- Cu2HgBrCl2I (space group P1): DFT (PBEsol) K0 20 GPa
- MnCo4 (space group I4/m): MEAM (force field) K0 189 GPa
- TiMoN (space group P4/nmm): PET-OMat-S (machine-learned potential) K0 239 GPa
- Ti3Ru (space group Cmcm): DFT (PBEsol) K0 161 GPa
- AlVO4 (space group Fd-3m): DFT (PBEsol) K0 196 GPa
- Li2HgSnSeTe3 (space group Cm): r2SCAN meta-GGA K0 29 GPa
- In7SnPb (space group P312): PET-OMAD-S (machine-learned potential) K0 43 GPa
- Ba2LaAgF8 (space group I4/mmm): DFT (PBEsol) K0 64 GPa
- Ir2RhAg (space group Pmm2): DFT (PBEsol) K0 262 GPa
- HfZrTi2N4 (space group I4/mmm): DFT (PBEsol) K0 281 GPa
- NaCaBN2 (space group I-4m2): PET-OMAD-S (machine-learned potential) K0 55 GPa
- Gd3Rb2TlS6 (space group C2/m): DFT (PBEsol) K0 46 GPa
- Ca2LaInN (space group P4/mmm): DFT (PBEsol) K0 58 GPa
- VPdS2 (space group P-6m2): DFT (PBEsol) K0 132 GPa
- IrGa2 (space group Fm-3m): DFT (PBEsol) K0 152 GPa
- HfPb2GeO8 (space group Cmm2): SevenNet-l3i5 (machine-learned potential) K0 150 GPa
- InPO4 (space group I-4): SG4 K0 17 GPa; vs measured: InPO4 (Cmcm): bulk modulus 97 GPa (powder, synchrotron XRD in a diamond anvil cell)
- cristobalite-type BPO4 (space group I-4): DFT (PBEsol) K0 56 GPa; vs measured: bulk modulus 56 GPa (powder, high-pressure X-ray diffraction)
- TaNb (space group Fd-3m): DFT (PBEsol) K0 196 GPa
- ScCd3AlO6 (space group R3m): DFT (PBEsol) K0 137 GPa
- BeZn3S4 (space group P-43m): DFT (PBEsol) K0 84 GPa
- GeTi2SiSb2 (space group P-4m2): DFT (PBEsol) K0 116 GPa
- ZrAuZn2 (space group P4/mmm): DFT (PBEsol) K0 123 GPa
- Mg6SnPbNF (space group F-43m): SevenNet-0 (machine-learned potential) K0 59 GPa